{"formula": "monoclinic Al5PAs4", "sg": "Cm", "xc": "MACE-MPA-0 (machine-learned potential)", "volume [Å³ per atom]": 22.8}
{"formula": "orthorhombic Al3GaSb4", "sg": "I212121", "xc": "DFT (LDA)", "volume [Å³ per atom]": 28.6}
{"formula": "cubic gold", "sg": "Fm-3m", "case": "biaxially strained by +1.5% in the (001) plane", "measured": "unstrained Au (Fm-3m): band gap = 0 eV (a metal, no gap)", "xc": "DFT (PBEsol)", "calculated band gap [eV]": 0.00}
{"formula": "orthorhombic V2YLaO6", "sg": "Pmn21", "xc": "DFT (PBE)", "density of states within about 0.4 eV of the Fermi level [states/eV per atom]": 0.474, "spin polarisation near the Fermi level [%]": 99.49, "largest spin moment on one atom [μB]": 2.035}
{"formula": "orthorhombic Ti3ZrS8", "sg": "C222", "case": "biaxially strained by -1.5% in the (001) plane", "xc": "DFT (r2SCAN)", "lattice constant a [Å]": 6.816, "lattice constant b [Å]": 10.39, "lattice constant c [Å]": 7.003, "density [g/cm³]": 3.289, "mean distance to the nearest neighbour [Å]": 2.410, "shortest distance from Zr to its first shell of neighbours [Å]": 2.510}
{"formula": "Rb2PtI6", "sg": "Fm-3m", "measured": "band gap = 1.33 eV (powder)", "xc": "PBE0@PBE", "calculated band gap [eV]": 1.81}
{"formula": "Ag5CuSn2", "sg": "Pm", "case": "-1.5% uniaxial strain along [001]", "xc": "DFT (LDA)", "volume [Å³ per atom]": 16.9}
{"formula": "Sb2Se2Te", "case": "nanosheet, +1.5% in-plane biaxial strain", "xc": "DFT (PBE)", "energy relative to the unstrained cell [meV/atom]": 3.363, "mean in-plane stress, positive in tension [N/m]": 1.162}
{"formula": "HfTaNiSi2", "sg": "I-4m2", "xc": "DFT (r2SCAN)", "calculated band gap [eV]": 0.00}
{"formula": "cubic AlAgCs2Br6", "sg": "Fm-3m", "xc": "PET-OMat-S (machine-learned potential)", "longitudinal speed of sound in a polycrystal [km/s]": 2.579, "transverse speed of sound in a polycrystal [km/s]": 1.143, "elastic Debye temperature [K]": 120.2}
{"formula": "Ge2SSe", "case": "sheet, +1% biaxial strain in its plane", "xc": "DFT (LDA)", "ionization energy [eV]": 4.67}
{"formula": "MoWSe4", "case": "nanosheet, uniaxially strained in-plane by +0.75%, normal to a shortest lattice vector", "xc": "HSE06@PBE", "electron affinity [eV]": 3.27}
{"formula": "rhombohedral GaInSc2O6", "sg": "R3", "case": "uniaxial strain ∥ [1-100]: +3%", "xc": "DFT (PBEsol)", "volume [Å³ per atom]": 11.5}
{"formula": "orthorhombic NbTa2N3", "sg": "Imm2", "xc": "DFT (PBEsol)", "density of states within about 0.4 eV of the Fermi level [states/eV per atom]": 0.118}
{"formula": "Ge3Hf3N8", "sg": "C2", "xc": "DFT (PBE)", "electron effective mass [electron masses]": 0.63}
{"formula": "orthorhombic dinickel silicide", "sg": "Pnma", "case": "uniaxial [100] strain of +3%, laterally clamped", "xc": "DFT (PBEsol)", "density of states within about 0.4 eV of the Fermi level [states/eV per atom]": 0.410, "energy relative to the unstrained cell [meV/atom]": 6.874, "uniaxial stress, positive in tension [GPa]": 6.387}